When interstitial O in rhombohedral BaTiO3 in R3m is calculated with r2SCAN with HSE06 band edges (remark: further charges may be stable), the emission width at 300 K (electron capture at charge +1) is 0.67 eV.
When Ruddlesden-Popper Sr2MoO4 is calculated with r2SCAN, the magnetic moment is 0.00 μB per atom.
We ran r2SCAN+rVV10 on CdSnBr4 in C2/m, No. 12 and found that its volume is 31.4 Å³ per atom.
We ran r2SCAN+rVV10 on a (010)-oriented surface of C4H3KN2O4 in C2/c, No. 15 (O-terminated, with C beneath, from the bulk band edges) and found that its ionization energy is 6.28 eV.
We ran HSE06 on a vacant Zn site (VZn) in CdZn2S3 in Cc, No. 9 (site 4a at 0.0 0.25 0.5) and found that its transition level above valence band (+2/0) is 0.64 eV, its transition level below conduction band (+2/0) is 2.18 eV, its transition level above valence band (0/-2) is 1.09 eV and its transition level below conduction band (0/-2) is 1.73 eV.
Experimentally, CuGaTeSe (I-42d) has a band gap of 1.5 eV (film, optical transmittance and reflectance). When a disordered solid solution of CuGaTeSe in I-42d, No. 122 is calculated with HSE06, the calculated band gap is 1.18 eV.
When a (001)-oriented surface of Y2OS2 in P21/c, No. 14 (S-terminated, with S and O beneath) is calculated with r2SCAN, the outer atoms move out from slab middle (S) is -0.02 Å.
We ran r2SCAN with HSE06 band edges on a Be substitutional on Al (BeAl) in orthorhombic AgAlO2 (in equilibrium with the phases into which the crystal would decompose) (remark: further charges may be stable) and found that its formation energy with Fermi level in mid gap is 1.25 eV.
We ran DD-RSH-CAM on an Al substitutional on Si (AlSi) in alpha-Si3N4 in P31c, No. 159 (site 6c at 0.09 0.83 0.29) (remark: further charges may be stable) and found that its emission width at 300 K (electron capture at charge 0) is 0.73 eV.
When N_i migration in θ-Al2O3 (-1 charge state) is calculated with r2SCAN (remark: this method missed its lab check), the migration barrier (along [0 1 0]) is 0.91 eV.
When a (01-11)-oriented surface of Ba3SrNb2O9 in P-3m1, No. 164 (terminated by a half-occupied layer of BaO, with Ba beneath, from the bulk band edges) is calculated with r2SCAN, the electron affinity is 0.43 eV.
We ran r2SCAN on a neutral vacant Al site (VAl) in Nb4AlC3 in P63/mmc, No. 194 (Al-rich) and found that its unrelaxed formation energy is 2.28 eV and its change of net moment is 0.0 μB.